[r2SCAN] Na3Y3Se5S [No. 8], at 4 GPa: unit-cell edge length a = 6.967 Å, b-axis length = 12.07 Å, unit cell dimension c = 7.015 Å, density ρ = 4.551 g/cm³, nearest-neighbor distance averaged over all atoms = 2.804 Å, smallest first-neighbour distance of sodium = 2.876 Å
[PBE] HoCo2Sb2 [I4/mmm]: unit-cell edge length a = 4.248 Å, unit cell dimension c = 10.76 Å
[r2SCAN] Hg5S4Te [No. 119]: unit-cell edge length a = 4.314 Å, unit cell dimension c = 29.99 Å, density ρ = 7.490 g/cm³, nearest-neighbor distance averaged over all atoms = 2.607 Å, smallest first-neighbour distance of sulfur = 2.581 Å, maximum first-shell S–neighbour separation r_max = 2.595 Å
[PBEsol] Pb4C3Ge [No. 38], uniaxially strained by +1% along [001]: unit-cell edge length a = 3.826 Å, b-axis length = 7.926 Å, unit cell dimension c = 11.41 Å, density ρ = 8.997 g/cm³, nearest-neighbor distance averaged over all atoms = 2.356 Å, smallest first-neighbour distance of germanium = 2.600 Å
[PBE] GeSiO4 [No. 65], biaxially strained by +1.6% in the (001) plane: unit-cell edge length a = 6.224 Å, b-axis length = 6.301 Å, unit cell dimension c = 2.777 Å, density ρ = 5.023 g/cm³, nearest-neighbor distance averaged over all atoms = 1.834 Å, smallest first-neighbour distance of germanium = 1.870 Å
[PBE] PtPdAu6 intermetallic [No. 123], biaxially strained by +1.2% in the (001) plane: unit-cell edge length a = 4.162 Å, unit cell dimension c = 7.989 Å, density ρ = 17.80 g/cm³, nearest-neighbor distance averaged over all atoms = 2.883 Å, smallest first-neighbour distance of platinum = 2.887 Å, maximum first-shell Pt–neighbour separation r_max = 2.943 Å
[PBE] HfZrO4 (hafnium zirconium oxide) [No. 12]: unit-cell edge length a = 11.96 Å, b-axis length = 3.605 Å, unit cell dimension c = 6.245 Å, density ρ = 8.361 g/cm³, nearest-neighbor distance averaged over all atoms = 2.205 Å, β angle of the conventional unit cell = 100.0 deg
[PBEsol] MoNbAl6 [C2/m], at 8 GPa: unit-cell edge length a = 9.083 Å, b-axis length = 3.773 Å, unit cell dimension c = 7.402 Å, density ρ = 5.029 g/cm³, nearest-neighbor distance averaged over all atoms = 2.632 Å, average distance from the Mo site to its 12 nearest neighbors = 2.732 Å
[PBEsol] WMo3Ir2Pt2 intermetallic [No. 25]: unit-cell edge length a = 4.433 Å, b-axis length = 5.471 Å, unit cell dimension c = 4.860 Å, density ρ = 17.56 g/cm³, nearest-neighbor distance averaged over all atoms = 2.721 Å, smallest first-neighbour distance of molybdenum = 2.721 Å
[PBEsol] MgSnSb2 (magnesium tin antimonide) [No. 160]: unit-cell edge length a = 4.624 Å, unit cell dimension c = 22.12 Å, density ρ = 4.701 g/cm³, nearest-neighbor distance averaged over all atoms = 2.776 Å
[PBEsol] Fe2S3 (iron sulfide) [No. 167], uniaxially strained by +1.5% along [0001]: unit-cell edge length a = 5.741 Å, unit cell dimension c = 13.92 Å, density ρ = 5.213 g/cm³, nearest-neighbor distance averaged over all atoms = 2.215 Å, smallest first-neighbour distance of sulfur = 2.215 Å, maximum first-shell S–neighbour separation r_max = 2.236 Å; vs lab value: unstrained Fe2S3 (cubic): density 4.246 g/cm³
[PBEsol] anhydrite (CaSO4) [Cmcm]: unit-cell edge length a = 6.994 Å, b-axis length = 6.183 Å, unit cell dimension c = 7.003 Å, density ρ = 2.986 g/cm³, nearest-neighbor distance averaged over all atoms = 1.627 Å, smallest first-neighbour distance of sulfur = 1.484 Å; vs lab value: a = 6.97, b = 6.23, c = 6.98 Å (diffraction, on the paper's own axes), density 2.96 g/cm³ (orthorhombic, 298 K)
[PBE] Mo2Ru3 intermetallic [No. 166], biaxially strained by -1% in the (10-10) plane: unit-cell edge length a = 2.758 Å, unit cell dimension c = 33.32 Å, density ρ = 11.35 g/cm³, nearest-neighbor distance averaged over all atoms = 2.717 Å, smallest first-neighbour distance of ruthenium = 2.715 Å, maximum first-shell Ru–neighbour separation r_max = 2.758 Å
[LDA] CdMg5Te6 (cadmium magnesium telluride) [No. 5], uniaxially strained by +1% along [010]: unit-cell edge length a = 7.184 Å, b-axis length = 4.247 Å, unit cell dimension c = 20.34 Å, density ρ = 5.354 g/cm³, nearest-neighbor distance averaged over all atoms = 2.863 Å, smallest first-neighbour distance of cadmium = 2.796 Å
[PBE] HfNbO4 [P-4m2], -2.4% uniaxial strain along [110]: unit-cell edge length a = 3.553 Å, unit cell dimension c = 5.173 Å, density ρ = 8.534 g/cm³, nearest-neighbor distance averaged over all atoms = 2.042 Å, smallest first-neighbour distance of hafnium = 2.052 Å, maximum first-shell Hf–neighbour separation r_max = 2.052 Å
[PBEsol] cristobalite-type GeO2 [No. 92]: unit-cell edge length a = 4.980 Å, unit cell dimension c = 7.185 Å, density ρ = 3.900 g/cm³, nearest-neighbor distance averaged over all atoms = 1.753 Å, smallest first-neighbour distance of germanium = 1.753 Å, maximum first-shell Ge–neighbour separation r_max = 1.756 Å; vs lab value: a = 4.99, c = 7.06 Å (α-cristobalite type); GeO2 (argutite, P42/mnm): density 6.28 g/cm³ (from X-ray cell)
[r2SCAN] NaCuBr2 (sodium copper bromide) [No. 166]: unit-cell edge length a = 3.979 Å, unit cell dimension c = 19.51 Å, density ρ = 4.588 g/cm³, nearest-neighbor distance averaged over all atoms = 2.766 Å
[PBEsol] GaAl6Sb7 [I-4m2]: unit-cell edge length a = 4.362 Å, unit cell dimension c = 43.03 Å, density ρ = 4.397 g/cm³, nearest-neighbor distance averaged over all atoms = 2.667 Å
[PBE] TiV2WN4 (titanium vanadium tungsten nitride) [No. 25], biaxially strained by +0.8% in the (001) plane: unit-cell edge length a = 2.841 Å, b-axis length = 5.500 Å, unit cell dimension c = 4.845 Å, density ρ = 8.547 g/cm³, nearest-neighbor distance averaged over all atoms = 2.113 Å, smallest first-neighbour distance of tungsten = 2.094 Å
[PBEsol] SnGe7 (tin germanide) [No. 38], uniaxially strained by -2% along [100]: unit-cell edge length a = 4.017 Å, b-axis length = 8.220 Å, unit cell dimension c = 11.70 Å, density ρ = 5.393 g/cm³, nearest-neighbor distance averaged over all atoms = 2.477 Å, smallest first-neighbour distance of tin = 2.569 Å
[PBE] IrIn2 [Fddd], -1.6% biaxial strain in the (010) plane: unit-cell edge length a = 5.322 Å, b-axis length = 10.12 Å, unit cell dimension c = 18.00 Å, density ρ = 11.57 g/cm³, nearest-neighbor distance averaged over all atoms = 2.735 Å, smallest first-neighbour distance of iridium = 2.713 Å
[PBEsol] Sn3Si7 (tin silicide) [No. 160], biaxially strained by -2% in the (0001) plane: unit-cell edge length a = 3.995 Å, unit cell dimension c = 50.53 Å, density ρ = 3.942 g/cm³, nearest-neighbor distance averaged over all atoms = 2.400 Å, smallest first-neighbour distance of silicon = 2.322 Å, maximum first-shell Si–neighbour separation r_max = 2.592 Å
[PBEsol] Al3P2As [P3m1]: unit-cell edge length a = 3.916 Å, unit cell dimension c = 9.591 Å, density ρ = 2.840 g/cm³, nearest-neighbor distance averaged over all atoms = 2.382 Å
[PBEsol] ZrTa5C6 (zirconium tantalum carbide) [No. 10], biaxially strained by -1% in the (001) plane: unit-cell edge length a = 5.425 Å, b-axis length = 3.135 Å, unit cell dimension c = 7.812 Å, density ρ = 13.35 g/cm³, nearest-neighbor distance averaged over all atoms = 2.214 Å, smallest first-neighbour distance of tantalum = 2.199 Å
[PBE] monoclinic WO3 [No. 14], at 2 GPa: unit-cell edge length a = 7.609 Å, b-axis length = 7.446 Å, unit cell dimension c = 7.737 Å, density ρ = 7.027 g/cm³, nearest-neighbor distance averaged over all atoms = 1.812 Å, smallest first-neighbour distance of oxygen = 1.788 Å; vs lab value: WO3 (monoclinic, P21/c): a = 7.297, b = 7.528, c = 7.68 Å (powder, P21/n setting, XRD Rietveld refinement, on the paper's own axes); WO3 (γ, monoclinic, distorted ReO3 type, P21/c) at ambient pressure: density 7.21 g/cm³ (295 K)
[PBEsol] TaAs (tantalum arsenide) [No. 109], biaxially strained by -3% in the (110) plane: unit-cell edge length a = 3.404 Å, unit cell dimension c = 11.25 Å, density ρ = 13.05 g/cm³, nearest-neighbor distance averaged over all atoms = 2.524 Å, smallest first-neighbour distance of arsenic = 2.524 Å, maximum first-shell As–neighbour separation r_max = 2.622 Å; vs lab value: unstrained TaAs (I41md): a = 3.431, c = 11.625 Å
[PBEsol] wurtzite GaN, biaxially strained by -2% in the (0001) plane: unit-cell edge length a = 3.118 Å, unit cell dimension c = 5.234 Å, density ρ = 6.311 g/cm³, nearest-neighbor distance averaged over all atoms = 1.922 Å, smallest first-neighbour distance of gallium = 1.922 Å, maximum first-shell Ga–neighbour separation r_max = 1.944 Å; vs lab value: unstrained GaN (P63mc): a = 3.189, c = 5.185 Å (300 K); unstrained GaN (wurtzite, P63mc): density 6.15 g/cm³
[r2SCAN] MgCdGeSiO6 [No. 146], biaxially strained by +3% in the (0001) plane: unit-cell edge length a = 5.097 Å, unit cell dimension c = 13.96 Å, density ρ = 5.288 g/cm³, nearest-neighbor distance averaged over all atoms = 1.901 Å, smallest first-neighbour distance of magnesium = 2.079 Å, maximum first-shell Mg–neighbour separation r_max = 2.228 Å
[PBE+U] SrFeCo4O7 (strontium iron cobalt oxide) [No. 36]: unit-cell edge length a = 6.209 Å, b-axis length = 10.51 Å, unit cell dimension c = 9.907 Å
[PBE+U] EuFe4Co2Ge6 [Cmcm]: unit-cell edge length a = 8.123 Å, b-axis length = 17.54 Å, unit cell dimension c = 5.142 Å
[PBEsol] Ni [No. 225], biaxially strained by -1.5% in the (111) plane: unit-cell edge length a = 3.437 Å, density ρ = 9.604 g/cm³, nearest-neighbor distance averaged over all atoms = 2.411 Å, smallest first-neighbour distance of nickel = 2.411 Å, maximum first-shell Ni–neighbour separation r_max = 2.450 Å, perpendicular strain ε⊥ along the (111) normal = 0.893 %; vs lab value: unstrained Ni (cubic, Fm-3m): density 8.9 g/cm³ (293 K); unstrained Ni (fcc, Fm-3m): a = 3.524 Å
[PBE+U] GdFeO3 perovskite: unit-cell edge length a = 5.666 Å, b-axis length = 7.758 Å, unit cell dimension c = 5.393 Å; vs lab value: a = 5.596, b = 7.656, c = 5.335 Å (powder XRD, on the paper's own axes)